Calculated properties

Ti5Ga2Si (I4/mcm, #140) / r2SCAN / magnetic moment at the Ga site: -0.03 μ_B / magnetic moment at the Si site: -0.08 μ_B
Cs2CuH4F10 (P21/c) / r2SCAN / magnetic moment at the Cu site: 0.55 μ_B
orthoferrite EuFeO3 (Pnma) / r2SCAN+U / magnetic moment at the Eu site: 5.99 μ_B
Sc8IrZn2 (C2/m, #12) / r2SCAN / net spin moment: 0.14 Bohr magnetons per atom
RbBrF6 (R-3, #148) / r2SCAN / electron effective mass m_n* (density of states): 17 m0 / effective density of states in the conduction band at 300 K: 1.8e+21 per cm³ / energy of the next conduction band above the lowest one: 0.00 eV / m_h*: 13 m0 / density-of-states mass m_d* for holes: 17 m0 / effective density of states in the valence band at 300 K: 1.7e+21 per cm³
SmOCl (P4/nmm) / GW (G0W0 from r2SCAN) (remark: 4f levels left out) / calculated E_g: 6.97 eV [measured: optical gap 4.74 eV (tetragonal layered, DyOCl-type, powder, diffuse reflectance spectroscopy)]
RbTbGeBr6 (P312, #149) / r2SCAN+rVV10 / splitting of the top two valence bands: 0.90 eV
Au2MnGe (Pmma) / r2SCAN / ρ × λ (worst axis): 24.4 ×10⁻¹⁶ Ω m²
Cs2HgPdF6 (I4/mmm) / r2SCAN / m_e*: 1.80 m0
Li2SrPaF8 (I-4, #82) / r2SCAN / d_NN(Li–F): 1.89 Å / d_NN(Pa–F): 2.28 Å / d_NN(Sr–F): 2.46 Å
VSb2 (C2/m, #12) / r2SCAN / logarithmic derivative of the magnetic moment with respect to volume: 12.2 / bulk modulus of elasticity: 79.3 GPa
Lu(OH)3 (R-3, #148) / r2SCAN / electron eff. mass (ab plane): 0.48 m0 / electron effective mass along the c axis: 0.47 m0